Simulation summary

* W8Pt (I4/mmm), at 16 GPa: r²SCAN volume change -4.569 %
* UAl2 (Fd-3m), +2.4% uniaxial strain along [001]: BEEF-vdW average DOS within approximately ±0.2 eV of the Fermi level 1.815 states/eV per atom, spin polarization P close to the Fermi level 61.96 %, largest on-site spin moment 2.557 Bohr magnetons, energy difference ΔE with respect to the unstrained lattice 5.805 meV/atom, axial stress under uniaxial loading (tensile positive) 3.925 GPa
* FeCd2Al3Ga3 (P-62m): MS-B86bl (remark: doubtful: it includes the strain energy of another functional's geometry) formation energy per atom 0.02 eV per atom
* LuTaN2 (P6_3/mmc): MS2 (remark: doubtful: the cell isn't fully relaxed) average DOS within approximately ±0.2 eV of the Fermi level 0.020 states/eV per atom
* Hg2BeTe3 (I4/mmm): MACE-MPA-0 (machine-learned potential) mean atomic volume 26.7 Å³ per atom
* layered LiNiO2 (R-3m), at 4 GPa: MACE-MPA-0 (machine-learned potential) mean atomic volume 8.4 Å³ per atom
* Y2Sc2BiSe3 (Cmmm): BEEF-vdW average DOS within approximately ±0.2 eV of the Fermi level 0.525 states/eV per atom
* IrAl8 (I4/mmm), -2.25% biaxial strain in the (110) plane: GGA-PBEsol average DOS within approximately ±0.2 eV of the Fermi level 0.424 states/eV per atom, energy difference ΔE with respect to the unstrained lattice 10.60 meV/atom, average in-plane stress (σ_xx + σ_yy)/2 (tensile > 0) -5.285 GPa
* 6H-SiC, +1.5% shear strain between [1-100] and [11-20]: HSE06+BSE 589 nm reflectivity 20.96 %, index of refraction at 589 nm 2.689; vs observed: unstrained SiC (6H, P63mc): refractive index = 2.7
* Ca7Bi3O2 (I4/mmm), +1.6% biaxial strain in the (001) plane: HSE mean atomic volume 25.7 Å³ per atom
* Sn5Si3Ge2 (Cm): r²SCAN average DOS within approximately ±0.2 eV of the Fermi level 0.035 states/eV per atom
* cubic TiO2 (Fm-3m): r²SCAN modulus of rigidity (Hill average) 96.21 GPa, Young's modulus E in the Hill approximation 258.5 GPa, relative energy vs. the Pbcn polymorph 269.2 meV/atom, Voigt-Reuss-Hill Poisson ratio ν_VRH 0.343; vs observed: TiO2 (P42/mnm): shear modulus = 111.6 GPa (Hill average of measured elastic constants); TiO2 (phase not stated): Young's modulus = 283 GPa (298 K, isotropic average from single-crystal elastic constants); TiO2 (rutile, P42/mnm): Poisson's ratio = 0.278 (single crystal, 298 K, Hill average from single-crystal constants, ultrasonic pulse)